Computed values

Q: What does hybrid DFT (HSE06) give for L12 TiNi3 (Pm-3m)?
A: The cell volume per atom is 11 Å³/atom.
In experiments on TiNi3 (P63/mmc), the volume is 11.67 Å³/atom (diffraction).

Task: estimate the DFT-PBEsol result for cubic RuCuAl2 (Fm-3m) (remark: without LO-TO splitting).
Answer: maximum zone-center phonon frequency (no LO-TO splitting) 326 1/cm

Task: estimate the rev-vdW-DF2 result for WMoRu (P4/nmm).
Answer: DOS within ~0.2 eV of EF 0.736 states/eV per atom

Task: estimate the DFT-PBEsol result for HfZr3Pt8 (Immm).
Answer: cell volume per atom 17 Å³/atom

Task: estimate the DFT-PBEsol result for 2H-YCuO2 (P6_3/mmc) (+1.6% biaxial strain in the (10-10) plane) (remark: without LO-TO splitting).
Answer: maximum zone-center phonon frequency (no LO-TO splitting) 701 1/cm

Task: estimate the DFT (r2SCAN) result for rock-salt ScSe (Fm-3m) (+2% biaxial strain in the (001) plane).
Answer: computed bandgap energy 0.0 eV

Task: estimate the rVV10 result for Pt3TeSSe4 (Cm).
Answer: DOS within ~0.4 eV of EF 0.313 states/eV per atom, Hill shear modulus 29.28 GPa, Young's modulus E in the Hill approximation 73.71 GPa, maximum zone-centre vibrational frequency of the computational cell 283.0 1/cm, E_mix (ref. Pt3S2Se4 and Pt3Te2Se4, both Cm) 8.437 meV/atom and Poisson's ratio (Voigt–Reuss–Hill average) 0.259

Q: What does DFT-PBEsol give for orthorhombic InAlB2Sb4 (Pmm2)?
A: The longitudinal wave velocity of the polycrystalline aggregate is 4.517 km/s, the polycrystalline transverse sound velocity is 2.512 km/s and the Debye temperature (elastic) is 287.8 K.

Task: estimate the rev-vdW-DF2 result for 2H-SnS2 (P-3m1) (+2.4% uniaxial strain along [11-20]).
Answer: E(ε) − E(0) 4.110 meV/atom and uniaxial stress (+ tensile, − compressive) 2.379 GPa

Task: estimate the DFT-PBEsol result for tetragonal Au3Hg2 (I4/mmm).
Answer: minimum optical phonon frequency ω_min at the Γ point (imaginary modes negative) 28.40 1/cm

Task: estimate the BEEF-vdW result for monoclinic HfZrZnN (C2/m).
Answer: DOS within ~0.4 eV of EF 0.431 states/eV per atom

Q: What does DSH give for monoclinic Ba2HgO2Br2 (C2/m) (-1.2% uniaxial strain along [001])?
A: The computed minimum vertical band gap is 6.422 eV.